Computed values

DFT-HSE06 predicts that InVO4 (Cmcm) has a theoretical direct band gap of 4.70 eV. r²SCAN+rVV10 gives the Cs1 Cu1 O1 (100) surface (#63) a specific surface energy of 0.34 J/m². DFT-PBE gives the tetragonal WSi2 (101) surface a specific surface energy of 2.10 J/m². DFT-HSE06 gives Rb2GeSe3 (C2/m) a theoretical band gap Eg of 2.45 eV. DFT-PBE predicts that Ba1 Ir5 Th4 (#63) has a formation enthalpy of -0.81 eV per atom. DFT-r2SCAN predicts that the neutral B vacancy in calcite-type AlBO3 has a total magnetic moment change ΔM upon vacancy formation of 3 μB. DFT-r2SCAN predicts that Au6 Pr3 Sn5 (#59) has a formation enthalpy of -0.66 eV per atom. DFT-r2SCAN gives Mg2 Y1 (#129) a maximum on-site magnetic moment of 0.26 μB, a spontaneous magnetization of 0.00 T, an abs((N_↑ − N_↓)/(N_↑ + N_↓)) at EF of 0.0 % and an energy advantage of parallel spin alignment over the best alternative arrangement of -8 meV per magnetic atom. DFT-r2SCAN predicts that corundum-type In2O3 has a ρ of 7.23 g/cm^3, an energy relative to the most stable decomposition products of 21 meV per atom and a cohesive energy (E_coh) of 4.49 eV per atom. Experimentally, In2O3 (R-3c) has a density of 7.3115 g/cm³ (α, corundum). Experimentally, In2O3 (cubic, Ia-3) has a cohesive energy of 2152 kJ/mol, or 4.461 eV per atom (atomization energy at 0 K). r²SCAN gives the anion-first junction between InP and underlying InAs held at −2.2% strain (remark: positive if it keeps its carrier in the second material) a valence-band discontinuity ΔEV of 0.338 eV and a conduction band offset (CBO) of 0.570 eV. r²SCAN+rVV10 predicts that Al1 Br6 Na3 (#5) has a formation enthalpy of -1.56 eV per atom. r²SCAN+rVV10 gives Al1 Se1 (#160) a ρ of 3.52 g/cm^3, an energy relative to the most stable decomposition products of 7 meV per atom and a cohesive energy (E_coh) of 4.04 eV per atom. G₀W₀@r²SCAN gives cristobalite-type BPO4 (I-4) a min. Eg^dir (G0W0, r2SCAN start) of 11.52 eV and a difference between the direct and fundamental band gaps (G0W0 from r2SCAN) of 0.26 eV. r²SCAN+rVV10 gives Ac4 P1 Rh3 (#221) a ρ of 9.29 g/cm^3, an energy relative to the most stable decomposition products of 162 meV per atom, a cohesive energy (E_coh) of 5.36 eV per atom and a density of states at the Fermi energy of 0.28 per eV per atom. vdW-DF3-opt2 gives rucklidgeite (PbBi2Te4) a formation enthalpy of -0.28 eV per atom. Measurements on PbBi2Te4 (R-3m) find a formation enthalpy of -150 kJ/mol. DFT-r2SCAN gives C3 Ga1 Ti4 (#194) a formation enthalpy of -0.94 eV per atom. r²SCAN+U predicts that Mg1 Ni1 O3 (#148) has a ρ of 4.68 g/cm^3. DFT-r2SCAN predicts that Br1 La1 O1 (#129) has a volume per atom of 21.8 Å3/atom. In the lab, it shows a volume of 21.07 Å³/atom (diffraction). r²SCAN+rVV10 predicts that Co1 Ir1 Na2 S4 (#166) has a formation enthalpy of -0.82 eV per atom. r²SCAN+rVV10 predicts that F4 Sn1 (#139) has a volume per atom of 12.7 Å3/atom. As measured, it has a volume of 13.01 Å³/atom (diffraction). r²SCAN+rVV10 gives the (0001) surface of KAs4O6Cl (P6/mmm) a VBM depth below vacuum (semi-local functional) of 6.63 eV and an electron affinity (semilocal DFT) of 2.71 eV. r²SCAN, against HSE06's band edges predicts that a substitutional N impurity at the O site in O8 Pt1 V2 Zn1 (#12) has a donor CTL below the CB minimum of 2.47 eV, a defect acceptor level above the valence band edge of 1.67 eV and a depth of the defect's deepest level from the nearer band edge of 1.67 eV. r²SCAN energies of spin-polarised determinants gives the NV defect (q = −1) in 3C-SiC with one C atom in a back position and strain components of −1.7%, −0.3% and 0% a triplet-to-singlet excitation energy of 0.13 eV. r²SCAN+D4 predicts that α-TiNBr has a formation enthalpy of -1.65 eV per atom.